Computed values

Q: What does TASK give for FeMn4Pd [Amm2]?
A: The density of states within about 0.2 eV of the Fermi energy is 0.547 states/eV per atom, the spin polarisation of the electronic states near the Fermi level is -42.89 % and the largest local magnetic moment (spin contribution) is 3.636 μB.

Q: What does PBEsol give for Cu2PdTe6 [P-31m] ((0001) biaxial strain, ε = +0.5%)?
A: The mean atomic volume is 23.2 Å3/atom.

Q: What does HSE06+D3 give for S2W [P-6m2] (under an applied pressure of 3 GPa)?
A: The mean atomic volume is 18.2 Å3/atom.
As measured, S2W (R3m) at ambient pressure has a volume of 17.74 Å³/atom (diffraction).

Q: What does PBEsol give for ZnNbF6 [Fm-3m] (-1% biaxial strain in the (001) plane)?
A: The elastic strain energy is 2.735 meV per atom and the mean biaxial stress (tension positive) is -2.341 GPa.

Task: estimate the r2SCAN result for Ta4V6GeSi [P-3m1].
Answer: E_f -0.33 eV/atom

Task: estimate the HISS result for CdCu2PbS3Te [Cm] (remark: doubtful).
Answer: theoretical smallest valence-to-conduction band gap at the same k-point 0.641 eV

Q: What does r2SCAN give for C2TaTi5 [Pm] (remark: doubtful: it includes the strain energy of another functional's geometry)?
A: The E_f is -0.50 eV/atom.

Q: What does r2SCAN give for NbTa4W5 [P4/mmm]?
A: The lattice parameter along the a axis is 3.226 angstrom, the unit-cell parameter c is 16.13 angstrom, the crystal density is 17.18 g/cm^3 and the mean nearest-neighbor separation is 2.793 angstrom.

Q: What does PBEsol give for Pt2Ta5V [P-4m2] (ferromagnetic (001) planes stacked antiferromagnetically)?
A: The density of states within about 0.4 eV of the Fermi energy is 1.051 states/eV per atom, the largest local magnetic moment (spin contribution) is 0.002 μB and the energy relative to the ferromagnetically initialized configuration is 12.98 meV per V atom.

Task: estimate the PET-MAD-S 1.6 (machine-learned potential) result for CuMg4Pd3 [Cmmm].
Answer: B0 85 GPa

Task: estimate the PET-MAD-S 1.6 (machine-learned potential) result for HgSe [P63/mmc].
Answer: E_f -0.17 eV/atom
Measurements on HgSe (sphalerite, F-43m) find a formation enthalpy of -58.6 kJ/mol, or -0.304 eV/atom.

Q: What does PBEsol give for Hf2MgNi9 [P4/mmm]?
A: The E_f is -0.39 eV/atom.

Task: estimate the mBJ result for wolframite-type InO4V ((100) in-plane biaxial strain of +2%, no out-of-plane cell relaxation).
Answer: theoretical smallest valence-to-conduction band gap at the same k-point 2.348 eV

Q: What does MACE-MPA-0 (machine-learned potential) give for CoIrZn2 [P4/mmm] (remark: doubtful: it relaxed to a cell whose proportions differ from the given one's by over 8%)?
A: The mean atomic volume is 13.1 Å3/atom.

Q: What does PET-OMat-S (machine-learned potential) give for K2PbMnV2O8 [P-3m1] (remark: without LO-TO splitting)?
A: The ω_max(Γ) is 906 1/cm.

Task: estimate the HSEsol result for BiCsNaTl [R3m].
Answer: theoretical band gap Eg 0.78 eV